Computed values

Ca4SO3 (No. 221) by DFT-PBEsol → volume 16.1 Å³ per atom
NaCl by DFT-PBEsol → volume 22.0 Å³ per atom; vs measured: volume = 22.43 Å³/atom (298 K, diffraction)
LiNbO2 (No. 194) by DFT (LDA) → volume 9.1 Å³ per atom; vs measured: volume = 9.66 Å³/atom (diffraction)
SrAlGeH (P3m1), +1% biaxial strain in the (0001) plane by SevenNet-0 (machine-learned potential) → volume 20.1 Å³ per atom
rock-salt CaS (Fm-3m), +1.6% biaxial strain in the (111) plane by DFT-PBEsol → volume 22.8 Å³ per atom; vs measured: unstrained CaS (Fm-3m): volume = 23.03 Å³/atom (diffraction)
Au by SevenNet-l3i5 (machine-learned potential) → volume 18.1 Å³ per atom; vs measured: volume = 16.96 Å³/atom (diffraction)
MgGeN2 (No. 156), -0.75% biaxial strain in the (0001) plane by DFT-PBEsol → volume 11.8 Å³ per atom
fluorite-type BaF2, at 4 GPa by PET-OMAD-S+D3(BJ) (machine-learned potential) → volume 18.0 Å³ per atom; vs measured: BaF2 (Fm-3m) at ambient pressure: volume = 19.86 Å³/atom (diffraction)
zinc-blende InAs (F-43m), at 1.5 GPa by SCAN → volume 27.5 Å³ per atom; vs measured: InAs (F-43m) at ambient pressure: volume = 27.79 Å³/atom (diffraction)
Ir by vdW-DF2 → volume 15.8 Å³ per atom; vs measured: volume = 14.15 Å³/atom (diffraction)
Al2PSb (No. 115), at 1 GPa by PBE+D3 → volume 24.4 Å³ per atom
Zn2STe (P-4m2), +1.2% biaxial strain in the (001) plane by DFT-PBEsol → volume 23.6 Å³ per atom
Ge by MS2 → volume 22.8 Å³ per atom; vs measured: volume = 22.64 Å³/atom (298 K, diffraction)
rock salt ZrC, at 4 GPa by PET-OMAD-S (machine-learned potential) → volume 12.5 Å³ per atom; vs measured: ZrC (Fm-3m) at ambient pressure: volume = 12.98 Å³/atom (298 K, diffraction)
NiSi2 (Fm-3m), -0.75% uniaxial strain along [001] by DFT-r2SCAN → volume 13.0 Å³ per atom; vs measured: unstrained NiSi2 (Fm-3m): volume = 13.17 Å³/atom (diffraction)
rock salt NaBr (No. 225), -2% uniaxial strain along [001] by r²SCAN+D3(BJ) → volume 25.2 Å³ per atom; vs measured: unstrained NaBr (Fm-3m): volume = 26.65 Å³/atom (305 K, diffraction)
WTaC2 (No. 25) by DFT-PBEsol → volume 10.8 Å³ per atom
B2 MgY (Pm-3m), +0.8% uniaxial strain along [110] by AM05 → volume 26.8 Å³ per atom; vs measured: unstrained MgY (Pm-3m): volume = 27.37 Å³/atom (diffraction)
AgCuIn (F-43m) by DFT-PBE → volume 19.8 Å³ per atom
W2Al3 (I4/mmm) by DFT (LDA) → volume 15.0 Å³ per atom
NaInSe2 (No. 166), +3.6% biaxial strain in the (0001) plane by PBE+rVV10L → volume 25.5 Å³ per atom; vs measured: unstrained NaInSe2 (R-3m): volume = 23.79 Å³/atom (diffraction)
CrB-type NbB by DFT-r2SCAN → volume 11.4 Å³ per atom; vs measured: volume = 11.39 Å³/atom (diffraction)
CsCl-type LiAg (No. 221), +2% biaxial strain in the (110) plane by DFT-r2SCAN → volume 15.8 Å³ per atom; vs measured: unstrained LiAg (Pm-3m): volume = 15.90 Å³/atom (diffraction)
cubic BAs (No. 216), at 8 GPa by DFT-PBEsol → volume 12.9 Å³ per atom; vs measured: BAs (F-43m) at ambient pressure: volume = 13.63 Å³/atom (diffraction)